Calculations on TiTaAl6 [P4/mmm] (under +1% of biaxial strain in the (001) plane) with GGA-PBEsol yield a density of states within about 0.4 eV of the Fermi level of 0.325 states/eV per atom.
With GGA-PBE, we obtain for Te at the S position in V5S4 [I4/m] (1/12 substitution) a density of states within about 0.4 eV of the Fermi level of 0.673 states/eV per atom.
With GGA-PBEsol, we obtain for Sn substituting for As in cubic BAs [F-43m] (1 in 27) a substitution energy of 2.19 eV.
Calculations on zinc-blende Si0.5Ge0.5(110) surface [F-43m] (hydrogen-terminated film, 15.8 Å thick) with HSE yield a calculated band gap of 1.53 eV. Experimentally, Si0.5Ge0.5 (alloy, amorphous) has an optical gap of 1.43 eV (film, hydrogenated a-Si,Ge:H, about 50 at.% Ge, magnetron sputtered, Tauc plot).
Calculations on BiSb3SSe5 [Cm] with PBE+D3 (remark: doubtful: it includes the strain energy of another functional's geometry) yield an energy of formation of -0.23 eV/atom.
Calculations on Ag substituting for Mg (next to 10 Mg and 2 Sn) in Mg6SnAs [Amm2] (8.33% Ag) with DFT-LDA yield a density of states within about 0.4 eV of the Fermi level of 0.347 states/eV per atom.
With GGA-PBEsol, we obtain for Hf2ZrSnO8 [Pmmm] a static permittivity of 23.3.
With PET-MAD-S 1.6 (machine-learned potential), we obtain for MoW2N3 [R32] an elastic constant C44 of 94.05 GPa and a Poisson's ratio (Hill average) of 0.325.
Calculations on In at the Sn position in TiSnS4 [Imma] (1/6 substitution) with GGA-PBEsol yield a calculated gap between filled and empty levels of 0.000 eV.
With PBEsol+D3(BJ), we obtain for a neutral Li vacancy (site 2 of 2) in Na3Li3CdBr8 [C2/m] (30-atom cell) a net spin moment of the cell of 0.999 μB and a largest spin moment on one atom of 0.118 μB.
Calculations on ordered Ge0.5Si0.5O2(100) surface [Cmmm] (film thickness 6.1 Å) with WC yield an ionization energy of 8.17 eV.
Calculations on Ga3Al2AsSb4(100) surface [Imm2] (film thickness 6.4 Å) with SevenNet-0 (machine-learned potential) (remark: doubtful: the cell's symmetry or starting geometry may have kept it from a lower structure) yield a surface energy of 0.41 J/m2.
Calculations on the (001) surface of C54 TiSi2 [Fddd] (17.0 Å film) with GGA-PBEsol yield a surface energy of 2.13 J/m2.
With DFT-LDA, we obtain for TaWO4(010) surface [Cmmm] (film thickness 14.2 Å) a density of states within about 0.2 eV of the Fermi level of 0.441 states/eV per atom.
With rev-vdW-DF2, we obtain for MnNi2Cl6 [C2/m] a mean spacing of the layers of 5.726 Å.
With PBE0@PBE, we obtain for CdMgSSe [R3m] a calculated widest gap near the Fermi level of 3.189 eV and a calculated gap between filled and empty levels of 3.189 eV.
With MACE-MPA-0 (machine-learned potential), we obtain for K2BaSnO4 [P-1] a volume of 18.2 Å³/atom.
With GGA-PBEsol, we obtain for EuZn2P2(11-20) surface [P-3m1] (film thickness 4.0 Å) a surface energy of 0.87 J/m2.
Calculations on the (100) surface of In2NAs [Pmn21] (3.9 Å film) with r²SCAN yield an ionization energy of 5.33 eV.
With GGA-PBEsol, we obtain for a film, in (101) orientation, of Ta2Si (~10 Å thick) a work function of 4.07 eV.
With r²SCAN, we obtain for NiAuCu2In2(11-20) surface [P3m1] (film thickness 4.4 Å) a work function of 4.39 eV.
With r²SCAN, we obtain for Pb at the Al position in T2-MgAl2C2 (1/12 substitution) a calculated widest gap near the Fermi level of 1.272 eV and a calculated gap between filled and empty levels of 0.000 eV.
With WC, we obtain for a 2D sheet of 3R-TaS2 (1L) a work function of 6.00 eV. Experimentally, TaS2 (P63/mmc) has a work function of 5.6 eV.
Calculations on BaCdSbF(100) surface [P4/nmm] (film thickness 7.0 Å) with GGA-PBE yield a surface energy of 0.49 J/m2.